Comparing methods with experiment: volume

A15 Zr3Sn
- calculated, DFT-LDA: 21.15 Å³/atom
- calculated, r2SCAN meta-GGA: 22.39 Å³/atom
- calculated, HSE12: 22.25 Å³/atom
- calculated, DFT (PBE): 22.41 Å³/atom
- calculated, DFT (PBEsol): 21.55 Å³/atom
- measured: 22.31 Å³/atom (diffraction)

rock-salt SnTe (Fm-3m)
- calculated, r2SCAN meta-GGA: 32.31 Å³/atom
- calculated, PBE0: 32.3 Å³/atom
- calculated, DFT (PBEsol): 31.02 Å³/atom
- calculated, DFT (PBE): 32.88 Å³/atom
- calculated, DFT-LDA: 30.49 Å³/atom
- measured: 31.11 Å³/atom (diffraction)
- measured: 31.45 Å³/atom (diffraction)

C4H2CdN2O2 (C2/c)
- calculated, r2SCAN+rVV10: 10.32 Å³/atom
- measured: 10.46 Å³/atom (100 K, diffraction)

SbCl5 (P63/mmc)
- calculated, r2SCAN+D3(BJ): 30.66 Å³/atom
- calculated, DFT-LDA: 28.05 Å³/atom
- calculated, HSE06+D3: 33.05 Å³/atom
- calculated, r2SCAN+D4: 31.4 Å³/atom
- calculated, HSEsol: 34.84 Å³/atom
- measured: 31.50 Å³/atom (diffraction)
- measured: 32.43 Å³/atom (diffraction)

alpha-VO(SO4)
- calculated, r2SCAN+U: 11.35 Å³/atom
- calculated, the RPA on the volume (on r2SCAN's orbitals): 11.38 Å³/atom
- calculated, r2SCAN+rVV10: 10.69 Å³/atom
- calculated, r2SCAN meta-GGA: 11.04 Å³/atom
- calculated, r2SCAN+U+rVV10: 10.98 Å³/atom
- measured: 11.48 Å³/atom (diffraction)

C2H9N5O7 (P-1)
- calculated, rVV10: 8.429 Å³/atom
- calculated, r2SCAN+rVV10: 8.13 Å³/atom
- calculated, r2SCAN+D3(BJ): 8.241 Å³/atom
- measured: 8.56 Å³/atom (173 K, diffraction)

C8H7ClFNO (Cc)
- calculated, r2SCAN+rVV10: 10.29 Å³/atom
- measured: 11.09 Å³/atom (293 K, diffraction)

orthorhombic Sb2S3
- calculated, r2SCAN+rVV10: 26.15 Å³/atom
- calculated, SCAN+rVV10: 24.48 Å³/atom
- calculated, r2SCAN meta-GGA: 25.96 Å³/atom
- calculated, r2SCAN+D3(BJ): 24.61 Å³/atom
- calculated, DFT (PBE): 26.61 Å³/atom
- measured: 24.36 Å³/atom (diffraction)
- measured: 24.16 Å³/atom (diffraction)
- measured: 24.33 Å³/atom (225 K, diffraction)

zircon-type TmVO4
- calculated, PBE+U: 13.32 Å³/atom
- calculated, PET-OMat-S (machine-learned potential): 13.31 Å³/atom
- calculated, DFT (PBE): 13.42 Å³/atom
- calculated, DFT (PBEsol): 12.67 Å³/atom
- calculated, r2SCAN+U: 12.79 Å³/atom
- measured: 12.66 Å³/atom (diffraction)

C46H44N6O2 (P-1)
- calculated, SevenNet-0+D3(BJ) (machine-learned potential): 8.732 Å³/atom
- calculated, rVV10: 9.119 Å³/atom
- measured: 9.35 Å³/atom (100 K, diffraction)

Li3BS3 (Pnma)
- calculated, HSE06 hybrid DFT: 18.06 Å³/atom
- calculated, r2SCAN+rVV10: 17.71 Å³/atom
- calculated, HSE06+D3: 16.63 Å³/atom
- calculated, r2SCAN meta-GGA: 18.05 Å³/atom
- measured: 18.05 Å³/atom (293 K, diffraction)

HoTl (Pm-3m)
- calculated, DFT (PBE): 27.09 Å³/atom
- calculated, r2SCAN meta-GGA: 26.36 Å³/atom
- measured: 25.74 Å³/atom (diffraction)